Computed values

Formula  Symmetry  Case  Method  Theoretical Eg [eV]  measured
tetragonal FeAs2  I4/mcm  -  TM  0.0  FeAs2 (marcasite, Pnnm): band gap = 0.2 eV
tetragonal MgAg2SnTe4  I-4  +1.2% strain applied along the [100] axis  HSE06  1.1  -
monoclinic Mg3PI3  Pm  -  GLLB-SC  4.7  -
hexagonal NaBeAs  P6_3/mmc  -  LDA  1.2  -
In5As4Sb  I-4m2  +2.4% uniaxial strain along [001]  LDA  0.0  -
3R-MoSe2  -  -3% [11-20] uniaxial strain, lateral dimensions fixed  r2SCAN+D3(BJ)  1.0  MoSe2 (3-layer polytype, R3m): optical gap = 1.4 eV (nanostructure, 2 layers, 4 K, photoluminescence)
zinc blende BeS  -  (111) plane strained biaxially by -1%  GW (G0W0@r2SCAN)  4.6  unstrained BeS (F-43m): band gap = 5.5 eV
rhombohedral Bi2S3  R-3c  -  PBEsol  1.0  Bi2S3 (orthorhombic, Pnma): band gap = 1.25 eV
rhombohedral HgInPTe  R3m  lattice fixed to that of HgInPSe  PBEsol  0.0  -
tetragonal BSi2As  I-42d  (100) biaxial strain, ε∥ = +1%, ε⊥ = 0  SOGGA  0.0  -
tetragonal CaMgSi2Al  I-4m2  lattice fixed to that of CaMgGa2Al  PBEsol  0.0  -
tetragonal ordered Cd0.5Zn0.5GeBi2  I-4  (001) plane strained biaxially by -4.5%  HSE06  0.0  -
cubic Rb2LiIrF6  Fm-3m  -  HSE06  4.4  -
tetragonal CdSiP2  I-42d  (100) plane strained biaxially by +1%  optB88-vdW  1.5  unstrained CdSiP2 (I-42d): band gap = 2.2 eV
Cr3Si-type Mo3Sn  -  (110) plane strained biaxially by -0.8%  HISS  0.0  -
rhombohedral Na8SF6  R-3  -  r2SCAN+D4  3.5  -